{"formula": "NbY", "sg": "P-6m2, No. 187", "xc": "GGA-PBEsol", "single-crystal elastic constant C13 [GPa]": 60.16, "single-crystal elastic constant C33 [GPa]": 174.9, "single-crystal elastic constant C44 [GPa]": 21.92, "Poisson's ratio ν_H in the Hill approximation": 0.387, "longitudinal sound velocity v_l (polycrystalline) [km s⁻¹]": 4.154, "speed of sound (shear waves, polycrystal) [km s⁻¹]": 1.781}
{"formula": "tetragonal lead titanium oxide", "case": "-2.25% uniaxial strain along [001]", "xc": "GGA-PBE", "static dielectric constant κ": 36, "observed": "unstrained PbTiO3 (tetragonal perovskite, P4mm): static permittivity = 200 (298 K)"}
{"formula": "rock-salt HfN", "sg": "Fm-3m", "xc": "LDA", "remark": "doubtful: it includes the strain energy of another functional's geometry", "energy relative to the P63/mmc phase [meV atom⁻¹]": -29.26}
{"formula": "ordered Ta0.5Nb0.5N", "sg": "P-6m2, No. 187", "case": "+3% biaxial strain in the (0001) plane, other dimensions held", "xc": "r²SCAN", "electronic DOS in a window of about ±0.2 eV centered on the Fermi energy [states/eV per atom]": 0.191, "mean magnitude of the group velocity on the Fermi surface [10⁵ m/s]": 4.672}
{"formula": "NbV2Si6", "sg": "C222", "xc": "RPBE", "calculated electronic band gap [eV]": 0.0}
{"formula": "AuCs2PBr6", "sg": "P4/mmm, No. 123", "xc": "r2SCAN+D3(BJ)", "average volume per atom [Å³/atom]": 31}
{"formula": "ordered In0.5Al0.5P0.75As0.25", "sg": "Pm, No. 6", "xc": "GGA-PBEsol", "⟨d⟩ from the As site to its 4 NNs [Å]": 2.526}
{"formula": "CuInO2 (copper indium oxide)", "sg": "P4mm, No. 99", "case": "at 6 GPa", "xc": "GGA-PBE", "lattice parameter along the a axis [Å]": 3.936, "unit-cell edge length c [Å]": 3.040, "theoretical density [g/cm3]": 7.418, "mean distance to the closest neighbouring atom [Å]": 2.069, "shortest Cu–X distance (X in the first shell) [Å]": 1.973, "distance from copper to the furthest atom in its first coordination sphere [Å]": 1.973}
{"formula": "Ge2Al2S5", "sg": "P-3m1, No. 164", "xc": "LDA", "average volume per atom [Å³/atom]": 18}
{"formula": "2H-carborundum", "sg": "P63mc, No. 186", "case": "started as wurtzite", "xc": "MEAM (force field)", "energy relative to the R3m phase [meV atom⁻¹]": -402.7}
{"formula": "ScTeCl", "case": "sheet", "xc": "GGA-PBEsol", "frequency of the lowest Γ-point optical mode (negative values denote imaginary frequencies) [cm-1]": 127.1}
{"formula": "ZrGe", "sg": "Fm-3m", "xc": "GGA-PBE", "single-crystal elastic constant C44 [GPa]": 23.27, "Poisson's ratio ν_H in the Hill approximation": 0.315, "longitudinal sound velocity v_l (polycrystalline) [km s⁻¹]": 5.117, "speed of sound (shear waves, polycrystal) [km s⁻¹]": 2.660, "Θ_D (elastic) [K]": 322.7}
{"formula": "Sc3CoC4", "sg": "Immm", "case": "-3% uniaxial strain along [100]", "xc": "LDA", "average volume per atom [Å³/atom]": 10, "observed": "unstrained Sc3CoC4 (Immm): volume = 11.11 Å³/atom (293 K, diffraction)"}
{"formula": "W4Mo3", "sg": "Fmmm", "case": "+1% biaxial strain in the (001) plane", "xc": "PET-OMat-S (machine-learned potential)", "strain energy [meV atom⁻¹]": 4.674, "mean in-plane stress σ_∥ (positive = tensile) [GPa]": 4.548}
{"formula": "Ga2TeSe", "sg": "P-3m1", "xc": "LDA", "remark": "doubtful: the gap is so narrow that the bands may be inverted", "hole effective mass (harmonic mean over directions) [mₑ]": 0.077}
{"formula": "V3TaO8", "sg": "Amm2, No. 38", "case": "+1% uniaxial strain along [010]", "xc": "GGA-PBEsol", "electronic DOS in a window of about ±0.4 eV centered on the Fermi energy [states/eV per atom]": 0.402, "spin polarisation near the Fermi level [%]": 79.24, "maximum spin magnetic moment on a single atom [Bohr magnetons]": 1.618, "strain energy [meV atom⁻¹]": 0.529, "tension-positive uniaxial stress [GPa]": 1.461}